Formula  Symmetry  Functional  Atomic volume [Å^3/atom]  observed
zinc-blende niobium nitride  F-43m  PBEsol  13  NbN (Fm-3m): volume 10.50 Å³/atom (diffraction)